First-principles data

Ba2CaAlGaP4 [Cm] by WC (remark: doubtful: it includes the strain energy of another functional's geometry) → enthalpy of formation -1.0 eV atom⁻¹
Ta5Al3 [Cmmm], Ti substituting for Ta (site 1 of 3), 1 in 20 by r²SCAN → near-Fermi-level density of states (DOS, window half-width ≈ 0.4 eV) 0.579 states/eV per atom
BiIn2GaS6 [P21/m] by HISS+SOC → calculated bandgap 2.6 eV
CsLiCdTe2 [I-4m2], Rb substituting for Cs, 1 in 9 by HSE06 → unit-cell parameter a 4.660 Å, lattice constant c 15.85 Å, average distance from the dopant site to its 8 nearest neighbors 4.007 Å, ΔV_atom/V_atom -0.493 %
NaGaO2 (010) surface [Pna21], 3.6 Å film by GGA-PBEsol → calculated bandgap 2.2 eV
ordered SrMg0.5Zn0.5 [Fm-3m] by r²SCAN → average volume per atom 33 Å³ per atom
Sc2S2Te (010) surface [Immm], 10.1 Å film by r²SCAN → CBM depth below vacuum 4.2 eV
tetragonal PbTiO3 [P4mm], Re substituting for Pb, 1 in 8 by TM → calculated largest spacing between adjacent energy levels near the Fermi level 0.693 eV, calculated E_LUMO − E_HOMO 0.346 eV
Y2CuTe, (010) slab, about 11 Å thick (on the ordered crystal's own axes), with Se for the outermost Te by vdW-DF → electron work function 3.3 eV
Mg5In4Al [P4/mmm] by HSE06 → calculated bandgap 0.0 eV
IrCo6Ni [P-6m2], neutral Co vacancy (site 1 of 2), 24-atom cell by HSEsol (remark: doubtful: the run may have ended in a false, metastable or unconverged electronic or spin state) → near-Fermi-level density of states (DOS, window half-width ≈ 0.4 eV) 0.335 states/eV per atom, electron spin polarization in an energy window around EF -34.50 %, total magnetic moment per cell 38.94 μ_B, max. atomic spin moment ms 2.190 μ_B
HfTaSnS6 [P3m1], I-for-S substitution (site 3 of 6), 1 in 24 by r²SCAN → near-Fermi-level density of states (DOS, window half-width ≈ 0.4 eV) 0.321 states/eV per atom
α-quartz GeO2 [P3221] by LDA → average volume per atom 13 Å³ per atom; vs observed: volume 13.54 Å³/atom (298 K, diffraction)
CaMgCu [P21/c] by PET-MAD-S 1.6 (machine-learned potential) → wavenumber of the lowest-lying optical phonon at the Brillouin zone centre (negative if imaginary) 77.02 cm⁻¹
Na8SbSe7 [Cm], far pair by HISS (remark: doubtful: it includes the strain energy of another functional's geometry) → pairwise interaction energy ΔE_int (positive = repulsive) -0.405 eV
Al5GaP2As4 [C2] by GGA-PBEsol → near-Fermi-level density of states (DOS, window half-width ≈ 0.4 eV) 0.385 states/eV per atom, VRH shear modulus G 35.85 GPa, aggregate Young's modulus Y (VRH) 95.28 GPa, formation energy referenced to the Immm phases of Al3PAs2 and Ga3PAs2 6.366 meV/atom, ν (Hill average) 0.329, aggregate compressional wave velocity VP 5.597 km/s
Pb16Sn8S19BrSe4 [Cm] by HSE06 → calculated largest spacing between adjacent energy levels near the Fermi level 0.274 eV, calculated E_LUMO − E_HOMO 0.000 eV
Ba2Au3Si [Pmm2], neutral interstitial O atom, 24-atom cell, from the pure elements by r²SCAN+rVV10 → defect formation energy -4.4 eV
Rh2CoAl3 [P4/mmm] by r²SCAN → magnetic moment per atom 0.1 μ_B/atom
Ba3MgAg2 [P4/mmm] by WC → near-Fermi-level density of states (DOS, window half-width ≈ 0.4 eV) 0.863 states/eV per atom
HfRh2Cu [P4/mmm] by GGA-PBEsol → near-Fermi-level density of states (DOS, window half-width ≈ 0.4 eV) 0.828 states/eV per atom
TiMoAl4 [I-4m2], vanadium-for-Mo substitution, 1 in 4 by GGA-PBEsol → substitution energy E_sub -0.1 eV
Sr2SbSnP [P21/m] by HISS → calculated bandgap 1.1 eV
Hf3Zr3CN3 [Cm], Bi-for-Hf substitution (next to 3 N), 1 in 9 by rev-vdW-DF2 → near-Fermi-level density of states (DOS, window half-width ≈ 0.4 eV) 0.450 states/eV per atom
NaMg2AlSe3S [Cm] by HSE06 → calculated bandgap 3.7 eV
2H-TaSe2 [P63/mmc], Zr substituting for Ta, 4.17% Zr by rVV10 (remark: doubtful: the cells may differ in a second way, such as a distortion that only some of them made, so their differences needn't come from the stated change) → near-Fermi-level density of states (DOS, window half-width ≈ 0.4 eV) 0.652 states/eV per atom
chalcopyrite ZnSiAs2 by GGA-PBEsol → calculated bandgap 1.0 eV; vs observed: band gap 1.74 eV (chalcopyrite, 300 K)
Mg10Ag12CdPb [C2/m] by HSE12s → calculated bandgap 0.0 eV
HgSiO3 [R-3c] by GGA-PBEsol (remark: doubtful) → static εr 23
Mg2ZnWO6 [R3] by HSE06 → calculated largest spacing between adjacent energy levels near the Fermi level 4.556 eV, calculated E_LUMO − E_HOMO 4.556 eV
BeAg2I4 [I-42m] by SCAN+rVV10 → calculated bandgap 2.8 eV
MgCd2Se3 (010) surface [Imm2], 6.4 Å film by GGA-PBEsol → ionization potential (IP) 5.9 eV